CoMgGe [P4/nmm], (001) biaxial strain, ε∥ = +1.5%, ε⊥ = 0; DFT (PBEsol) (remark: without LO-TO splitting); ω_max(Γ): 285 cm-1
InCuSe2 [P3m1]; r2SCAN meta-GGA (remark: without LO-TO splitting); ω_max(Γ): 231 cm-1; vs measured: InCuSe2 (I-42d): highest zone-centre phonon 212 cm⁻¹ (unpolarised far-infrared reflectivity)
Mo2GaC MAX phase [P63/mmc], +2% uniaxial strain along [1-100]; HSE06 hybrid DFT (remark: without LO-TO splitting); ω_max(Γ): 632 cm-1
Hg2GeSiAs4 [I-4], +1% [001] uniaxial strain; r2SCAN meta-GGA (remark: without LO-TO splitting); ω_max(Γ): 363 cm-1
BaCu2 [P6/mmm], on the lattice of BaAu2; MACE-MPA-0 (machine-learned potential) (remark: without LO-TO splitting); ω_max(Γ): 101 cm-1
AlGaPAs [R3m]; DFT (PBEsol) (remark: without LO-TO splitting); ω_max(Γ): 423 cm-1
Li2Al2Se3Te [C2]; r2SCAN meta-GGA (remark: without LO-TO splitting); ω_max(Γ): 376 cm-1
InBa2O3Br [P4/nmm]; DFT (PBEsol) (remark: without LO-TO splitting); ω_max(Γ): 569 cm-1
Ru6ZrSi4 [P-6m2]; DFT (PBEsol) (remark: without LO-TO splitting); ω_max(Γ): 426 cm-1
GeBiTe2Se [C2], biaxially strained by -0.5% in the (001) plane; rVV10 (remark: without LO-TO splitting); ω_max(Γ): 272 cm-1
B2 TiAl [Pm-3m]; HSEsol (remark: without LO-TO splitting); ω_max(Γ): 335 cm-1
Pd2Pt [P-3m1]; DFT (PBEsol) (remark: without LO-TO splitting); ω_max(Γ): 208 cm-1
HgMgS2 [C2/m]; MACE-MPA-0 (machine-learned potential) (remark: without LO-TO splitting); ω_max(Γ): 348 cm-1
ZnMg2Cd2Se5 [R3m]; PET-MAD-S 1.6 (machine-learned potential) (remark: without LO-TO splitting); ω_max(Γ): 325 cm-1
Ag2InYSr2Se6 [Cm]; DFT (PBEsol) (remark: without LO-TO splitting); ω_max(Γ): 200 cm-1
AgYOS [R-3m], lattice fixed to that of YAgOSe; r2SCAN meta-GGA (remark: without LO-TO splitting); ω_max(Γ): 474 cm-1
Mo3Ta4Nb2 [P-3m1]; PET-OMAD-S (machine-learned potential) (remark: without LO-TO splitting); ω_max(Γ): 220 cm-1
BiMgCaBr [R-3m]; HSE06+D3 (remark: without LO-TO splitting); ω_max(Γ): 254 cm-1
YScO3 [P21/m]; DFT (PBEsol) (remark: without LO-TO splitting); ω_max(Γ): 653 cm-1
Zn2Si2PAs3 [C2]; r2SCAN+D4 (remark: without LO-TO splitting); ω_max(Γ): 462 cm-1
Na3Li3TePo2 [Imm2], +0.75% uniaxial strain along [001]; r2SCAN meta-GGA (remark: without LO-TO splitting); ω_max(Γ): 258 cm-1
CsRb2InI6 [R3], on the lattice of CsRb2YI6; r2SCAN meta-GGA (remark: without LO-TO splitting); ω_max(Γ): 124 cm-1
wurtzite AlN [P63mc], +0.75% shear strain between [0001] and [1-100]; r2SCAN meta-GGA (remark: without LO-TO splitting); ω_max(Γ): 742 cm-1; vs measured: AlN (F-43m): highest zone-centre phonon 646 cm⁻¹ (film, infrared spectroscopic ellipsometry)
CaCu2Cl4 [P-42m]; PET-OMAD-S (machine-learned potential) (remark: without LO-TO splitting); ω_max(Γ): 271 cm-1